Calculations on orthorhombic Rh3NiGa2 intermetallic in Cmmm, orthorhombic with SevenNet-l3i5 (machine-learned potential) yield a bulk elastic modulus of 201 GPa.

Calculations on monoclinic copper cadmium gallium sulfide (CuCdGaS3) in Cm, monoclinic with PET-OMAD-S (machine-learned potential) yield a bulk elastic modulus of 73 GPa.

Calculations on cubic MgCu4Al intermetallic in F-43m, cubic with PBEsol yield a bulk elastic modulus of 124 GPa.

With PBEsol, we obtain for orthorhombic zinc gallium tin nitride (ZnGa2SnN4) in Pmm2, orthorhombic a bulk elastic modulus of 162 GPa.

Calculations on KRbAsOF5 in Imm2 with SevenNet-0+D3(BJ) (machine-learned potential) yield a bulk elastic modulus of 19 GPa.

With PET-OMAD-S (machine-learned potential), we obtain for Ag3AuIn8 in Pm-3m a bulk elastic modulus of 59 GPa.

Calculations on tetragonal NbNiPd intermetallic in I4mm, tetragonal with HSE06 yield a bulk elastic modulus of 214 GPa.

With PBEsol, we obtain for rhombohedral rubidium potassium cadmium antimonide (Rb2K2CdSb2) in R-3m, rhombohedral a bulk elastic modulus of 12 GPa.

Calculations on hexagonal dinickel boride (Ni2B) in P-62m, hexagonal with MACE-MPA-0 (machine-learned potential) yield a bulk elastic modulus of 233 GPa. Measurements on Ni2B (I4/mcm) find a bulk modulus of 236.8 GPa (powder, high-pressure X-ray diffraction).

Calculations on rhombohedral LaPdAuAg intermetallic in R3m, rhombohedral with SevenNet-l3i5 (machine-learned potential) yield a bulk elastic modulus of 83 GPa.

With BEEF-vdW, we obtain for trigonal CdSiTeO6 in P312, trigonal a bulk elastic modulus of 123 GPa.

Calculations on trigonal titanium niobium molybdenum nitride (TiNb2Mo2N5) in P3m1, trigonal with PBEsol yield a bulk elastic modulus of 339 GPa.